Simulation summary

| Compound | Symmetry | Functional | Result | measured |
|---|---|---|---|---|
| Cl3 Li2 Na1 | Cmc21 | PBEsol | largest longitudinal piezoelectric stress coefficient e 0.78 C/m²; largest coupling k² of a plate's longitudinal thickness vibration 40.1 % | - |
| Cs1 Ga1 O6 Se2 | R-3m | r2SCAN | net moment 0.00 μB/atom | - |
| Hg2Si2O5 | C2 | HSE06 | net moment 0.00 μB/atom | - |
| Mg4Ag3Bi | P4/mmm | PBEsol | phonon-limited resistivity at 300 K along the best direction 9.55 μΩ cm; ratio of the highest to the lowest resistivity by direction 2.22; phonon-limited resistivity at 77 K by Ziman's formula 2.57 μΩ cm; rise of the phonon-limited resistivity with temperature at 300 K 0.34 % per K; Drude lifetime of the electrons at 300 K 10.3 fs; plasma energy in PBEsol 6.37 eV | - |
| matlockite-type calcium hydride bromide | - | derived from a calculation of effective masses (r2SCAN on HSE06+D3's structure, without spin-orbit coupling) | mean hole mass within the layers in r2SCAN 2.27 mₑ | - |
| In1 Na1 Se2 | I-42d | r2SCAN+rVV10 | density 4.17 g/cm³; energy above competing phases 42 meV/atom; cohesive energy 3.27 eV/atom | - |
| PtAu3Al8 | Pm-3m | r2SCAN | volume 17.9 Å³/atom | - |
| Al1 F6 Ga1 | R-3 | r2SCAN | electronic permittivity 2.10 | - |
| α-diplatinum silicide | - | r2SCAN+rVV10 | energy of formation -0.75 eV/atom | formation enthalpy = -213.4 kJ/mol |
| Ba1 Li1 P1 | P63/mmc | r2SCAN | electronic permittivity 7.47 | - |
| Mg2 Ni1 Pt1 Sn2 | P-4m2 | r2SCAN | net moment 0.00 μB/atom | - |
| Be2 N2 Zn1 | I4/mmm | r2SCAN | net moment 0.00 μB/atom | - |
| Ca2 H1 Hf1 N2 | P-3m1 | r2SCAN | calculated band gap 0.00 eV | - |
| HfTiF8 | Amm2 | rev-vdW-DF2 | energy of formation -3.58 eV/atom | - |
| Nd4 O9 Se5 Ti4 | Amm2 | r2SCAN | density 5.68 g/cm³ | - |
| H6 Rh1 Sr2 | Fm-3m | r2SCAN | phonon-limited resistivity at 300 K along the best direction in r2SCAN 14.78 μΩ cm; ratio of the highest to the lowest resistivity by direction in r2SCAN 1; phonon-limited resistivity at 77 K by Ziman's formula in r2SCAN 2.00 μΩ cm; rise of the phonon-limited resistivity with temperature at 300 K in r2SCAN 0.51 % per K; Drude lifetime of the electrons at 300 K in r2SCAN 41.1 fs; plasma energy in r2SCAN 2.84 eV | - |
| H4 K2 Mg1 | I4/mmm | r2SCAN+rVV10 | net moment 0.00 μB/atom | - |
| CdIn2Se4 | P-42m | HSE06+D3 | volume 27.6 Å³/atom | - |
| K2 Sb4 Zn1 | I-42d | PBE | volume 35.3 Å³/atom | - |
| Na2NiO2 | Cmc21 | r2SCAN+rVV10 | energy of formation -1.41 eV/atom | - |
| Ge1 H1 Th1 | P-6m2 | PBE | net moment 0.00 μB/atom | - |
| monoclinic cerium orthoniobate | - | HSE06 | calculated band gap 2.84 eV | band gap = 3.25 eV (monoclinic fergusonite, powder, 300 K, diffuse reflectance) |
| B2 Ba1 S4 | I422 | r2SCAN+rVV10 | calculated band gap 2.62 eV | - |
| H1 O3 Rb1 Te1 | P1 | r2SCAN | density 3.89 g/cm³; energy above competing phases 36 meV/atom; cohesive energy 3.64 eV/atom | - |